UO2(IO3)2 (P21/c): calculated and measured properties

Volume
- calculated, r2SCAN: 16.26 Å³/atom
- expt.: 16.17 Å³/atom (diffraction)